monoclinic AlGaMg3N4 (Cc) was studied in HSE06, where its calculated widest gap near the Fermi level equals 3.308 eV and its calculated gap between filled and empty levels equals 3.308 eV. Within EV93, the neutral phosphorus vacancy (V_{P}) (site 4 of 8) in monoclinic ordered Ga0.875Al0.125P (Cm) (32-atom cell) is found to have a calculated widest gap near the Fermi level of 0.326 eV and a calculated gap between filled and empty levels of 0.000 eV. A cadmium-on-zinc substitution (Cd_{Zn}) in cubic Zn3BeS4 (P-43m) (1 in 12) was studied in HSE06, where its calculated widest gap near the Fermi level equals 3.811 eV and its calculated gap between filled and empty levels equals 3.811 eV. Within HISS, olivine cobalt(III) phosphate (remark: not the ground state) is found to have a calculated widest gap near the Fermi level of 3.713 eV, a calculated gap between filled and empty levels of 3.713 eV and a largest spin moment on one atom of 3.240 μB. Measurements on it find an ordered moment of 3.1 μB (for Co, neutron powder diffraction).